First-principles data

Mg2Sr2P3 (C2/m) by HSE06 -> computed band gap 1.10 eV
Ti2ZrBa3O9(10-12) surface (P6_3/mmc) by r2SCAN -> γ_surf 1.33 J m-2
NiBe15O16 (P1) by r2SCAN (remark: the magnetic order is undecided) -> maximum atomic magnetic moment μ_max 1.56 Bohr magnetons, magnetic polarization J 0.10 T, ferromagnetic stabilization energy relative to the lowest competing magnetic order 0.0 meV per magnetic atom
MgHg7Zn24S32 (Cm) by r2SCANh -> formation energy -0.87 eV atom⁻¹
Rb2CaSe2O6 (R-3m) by r2SCAN for the defects, against the other code's G0W0 band edges -> p-type pinning energy E_pin(p) − E_VBM(G₀W₀) 1.37 eV, n-type pinning energy below the G0W0 conduction band minimum 2.79 eV
Pd32Fe31Ti (I4/mmm) by r2SCAN -> formation energy -0.14 eV atom⁻¹
Nb4PTe4(0 1 0) surface (Pbam) by r2SCAN+rVV10 -> vacuum work function 4.57 eV
hexagonal CrSi2 by r2SCAN+rVV10 -> density ρ 5.19 g/cc, energy above the convex hull of competing phases 21 meV per atom, cohesive energy per atom 4.73 eV atom⁻¹ [experimental value: density = 4.99 g/cm³ (298 K, X-ray density)]
Cd2GeSiAs4 (I-4) by r2SCAN+rVV10 -> density ρ 5.34 g/cc, energy above the convex hull of competing phases 0 meV per atom, cohesive energy per atom 3.13 eV atom⁻¹
PdSe (P4_2/m) by r2SCAN+rVV10 -> bulk modulus B0 109 GPa
Al2GeTe (P-4m2) by r2SCAN -> magnetic moment per atom 0.00 μB per atom
Mo3W (Fm-3m), single titanium impurity atom by r2SCAN -> E_sol(Ti_Mo) -1.03 eV, solution energy of Ti on the Mo site at saturation -0.21 eV, change in supercell volume on replacing one molybdenum atom with titanium -0.4 Å^3, Ti–vacancy binding energy for Ti on the Mo site -0.18 eV
Rh31Mg32ScSi32 (Cm), NM calculation by r2SCAN -> computed band gap 0.00 eV
Pd4Se(1 1 2) surface (P-42_1c) by the study of adsorption in HSE06+D4 (starting from r2SCAN's structures) (remark: on one of two sides that nearly tie) -> E_ads of CH3 (HSE06+D4) 0.65 eV, E_ads(C) − E_ads(CH3) (HSE06+D4) 1.60 eV
G-type La2Si2O7, point defect Fe_i by r2SCAN -> binding energy of a single interstitial Fe atom -4.23 eV, lattice volume expansion due to a single iron interstitial 6.3 Å^3, net cell magnetic moment change ΔM for one added Fe atom 2 Bohr magnetons
Co2B (I4/mcm) by r2SCAN -> G 134 GPa, E 346 GPa
TiS3 (P2_1/m) by HSE06+D3 -> computed band gap 1.06 eV [experimental value: optical gap = 1.07 eV (at an unstated temperature, from the photocurrent's spectrum, on interconnected ribbons)]
stannite-type CdCu2GeTe4(1 0 2) surface by RPBE (remark: relaxed again to a volume 9% larger than its try's) -> ΔE_OH* (RPBE) -0.32 eV, ΔE_CO* (RPBE) -0.44 eV, RPBE adsorption energy difference (OH minus CO) 0.13 eV
Bi2InSe4 (R-3m) by optB88-vdW -> formation energy -0.39 eV atom⁻¹
Nb2Ba3O7 (I4/mmm) by r2SCAN -> computed band gap 0.00 eV
ZnTbCsSe3 (Cmcm) by HSE06 -> volume per atom 31.1 Å³ per atom [experimental value: volume = 29.93 Å³/atom (153 K, diffraction)]
γ-Zn8Au5(4 1 1) surface (I-43m) by r2SCAN -> γ_surf 0.96 J m-2
Pd6HfPr(1 1 3) surface (P4/mmm) by r2SCAN -> γ_surf 1.65 J m-2
YRu2 (P63/mmc), (21-30) surface by r2SCAN+rVV10 -> γ_surf 2.31 J m-2